compound  space group  system  method  remark  result  experiment
hcp Rh  No. 194  (0001) surface, 10.8 Å thick film  DFT (LDA)  -  work function 5.50 eV  Rh (Fm-3m): work function = 4.98 eV (thermionic emission)
InGaAl2Se6  No. 146  neutral interstitial indium (In_i), 30-atom supercell, elemental reference states  DFT-r2SCAN  doubtful  formation enthalpy 1.88 eV  -
Na2Cu2TeO6  C2/m  neutral Na vacancy, 33-atom cell, from the pure elements  DFT-PBE  -  formation enthalpy 3.28 eV  -
ZrTiO4  No. 31  -  DFT-HSE06  -  computed minimum direct band gap 5.061 eV  ZrTiO4 (alloy, Pbcn): band gap = 3.65 eV (diffuse reflectance at room temperature)
inverse spinel Cd2SnO4  Imma  N substituting for O (next to 3 Cd and 1 Sn), 1 in 16  DFT-PBEsol  doubtful: the moment doesn't fit the electron count, so bands are partly filled on this k-mesh  total spin moment ms of the cell 1.109 μB; largest atomic spin magnetic moment 0.443 μB  -
InBP2  No. 160  -  DFT-PBEsol  -  density of states at the Fermi level 0.089 states/eV per atom  -
orthorhombic MgGeN2  -  (1 0 0) surface, 13.7 Å thick film  PBEsol+D3(BJ)  -  computed electronic band gap 1.44 eV  MgGeN2 (Pna21): band gap = 4.28 eV (film, optical transmittance)
KZnBi  No. 129  (1 0 0) surface, 11.8 Å thick film  rVV10  doubtful: it includes the strain energy of another functional's geometry  surface energy per unit area 0.34 J/m2  -